First-principles data

WAlS4 [Cmmm, no. 65] was studied in HSE06, where its volume equals 18.9 Å3/atom. Within HISS, Sr2HfAlO6 [Fm-3m, no. 225] is found to have a density of states within about 0.2 eV of the Fermi energy of 0.386 states/eV per atom. Ga2AlBSb4 [P-42m, no. 111] was studied in r²SCAN, where its E_f equals 0.01 eV atom⁻¹. Within GGA-PBEsol, TiSiP2 [Pm, no. 6] is found to have a lowest optical-branch frequency at the BZ center (negative for an imaginary mode) of 130.2 cm-1. When unstrained RuIn3 (P42/mnm) is measured, the thermal conductivity is 2 W/(m K) (polycrystal, 290 K, steady state). When unstrained RuIn3 (P42/mnm) is measured, the thermal conductivity is 5.5 W/(m K) (300 K, less the electrons' part, lattice part). RuIn3 [P42/mnm, no. 136] (-1.2% biaxial strain parallel to (110)) was studied in PET-OMat-S (machine-learned potential), where its direction-averaged lattice contribution to the thermal conductivity at 300 K equals 3.431 W/(m·K), its 300 K lattice thermal conductivity (LTC) transverse to the c axis equals 3.675 W/(m·K), its phonon thermal conductivity along the c-axis at 300 K equals 2.943 W/(m·K) and its isotopically pure lattice thermal conductivity κ_pure at 300 K, averaged over x, y and z equals 3.443 W/(m·K). Within PET-OMAD-S (machine-learned potential), RuPt2Al4 [R-3m, no. 166] (-2% axial strain in the [0001] direction) is found to have a strain energy of 4.588 meV atom⁻¹ and a uniaxial tensile stress (negative in compression) of -5.022 GPa. PtRhB2 [I-4m2] (at 3 GPa) was studied in PBEsol+DMFT, where its maximum PM-phase persistent d-shell moment equals 0.105 Bohr magnetons, its highest instantaneous on-site magnetic moment of the d electrons equals 1.252 Bohr magnetons and its quasiparticle mass renormalisation equals 1.090. Within r²SCAN, Cd4S2SeTe [R3m] (+1.5% uniaxial strain along [1-100], other dimensions held) is found to have a mean nearest-neighbour distance of 2.615 Å, a shortest Cd–neighbor distance in the first coordination shell of 2.543 Å and a maximum distance from Cd to its first-shell neighbors of 2.836 Å. Y2Ga [I4/mcm, no. 140] was studied in MACE-MPA-0 (machine-learned potential), where its bulk elastic modulus equals 52 GPa. Within HSE06, ordered Cs0.5K0.5MgSb0.25As0.75 [I4mm, no. 107] (-1.5% biaxial strain parallel to (001)) is found to have a calculated E_gap of 1.56 eV. Pd5Sn [C2/m, no. 12] (-1.5% biaxial strain parallel to (010)) was studied in r²SCAN, where its lowest optical-branch frequency at the BZ center (negative for an imaginary mode) equals 95.23 cm-1. Within r²SCAN, Nb2GaC MAX phase [P63/mmc] is found to have a density of states within about 0.2 eV of the Fermi energy of 0.420 states/eV per atom and a relative energy E_rel (reference: R3m structure) of -2.89 meV atom⁻¹. CaCuAs [P63/mmc, no. 194] was studied in MS0, where its E_f equals -0.84 eV atom⁻¹. Ti2TaPd3Ge3 [Amm2, no. 38] was studied in GGA-PBEsol, where its volume equals 15.3 Å3/atom. Ca2Al2Se5 [P-3m1, no. 164] (+1% biaxial strain parallel to (0001)) was studied in r2SCAN+D3(BJ), where its volume equals 26.0 Å3/atom. MgBeC4 [Cmmm, no. 65] was studied in AFQMC, where its cohesive energy equals 5.392 eV atom⁻¹. MgLa2HfO6 [C2/m, no. 12] was studied in MACE-MPA-0 (machine-learned potential) (remark: without LO-TO splitting), where its highest phonon wavenumber at q = 0 (without LO–TO splitting) equals 679 cm-1. Within MS-B86bl, Hf2S [P63/mmc, no. 194] (-1.5% biaxial strain parallel to (0001)) is found to have a volume of 18.8 Å3/atom. Ta2Ge [I4/mcm, no. 140] was studied in r²SCAN, where its density equals 14.35 g/cm³, its mean nearest-neighbour distance equals 2.653 Å, its cell parameter a equals 6.194 Å, its c-axis length equals 5.243 Å and its avg. NN distance at the Ge site (10 neighbors) equals 2.659 Å. Within rVV10+SOC, VSeCl [C2/m, no. 12] is found to have a density of states within about 0.2 eV of the Fermi energy of 0.530 states/eV per atom, a max. atomic spin moment ms of 0.380 Bohr magnetons and a max. abs. orbital moment on a single atom of 0.012 Bohr magnetons. Within MACE-MPA-0 (machine-learned potential), Sc2BiSbO8 [Immm, no. 71] is found to have a G_VRH of 78.82 GPa, a VRH Young's modulus of 203.4 GPa, a Poisson's ratio (Voigt–Reuss–Hill average) of 0.290, a longitudinal sound velocity vl (polycrystalline) of 6.713 km s⁻¹, a S-wave velocity of the polycrystalline material of 3.650 km s⁻¹ and an elastic Debye temperature θD of 517.8 K. KTl2InF4 [Pm, no. 6] was studied in PBEsol+D3 (remark: doubtful: the cell and its end members may not have kept one structure), where its energy of mixing ΔE_mix (reference states: KTl3F4 and KIn3F4, both in space group Pm) equals 1.526 meV atom⁻¹. Within LDA, Mg4Se7O [R3, no. 146] is found to have a directional harmonic mean hole mass ⟨1/mh*⟩⁻¹ of 0.674 m_e. Within GGA-PBEsol, CsRbOsO2F4 [Cm, no. 8] is found to have a G_VRH of 10.40 GPa, a VRH Young's modulus of 26.89 GPa, a highest Γ-point phonon frequency of the simulation cell of 930.0 cm-1, an energy of mixing ΔE_mix (reference states: Rb2OsO2F4 and Cs2OsO2F4, both in space group C2/m) of 4.813 meV atom⁻¹, a Poisson's ratio (Voigt–Reuss–Hill average) of 0.292 and a longitudinal sound velocity vl (polycrystalline) of 2.561 km s⁻¹.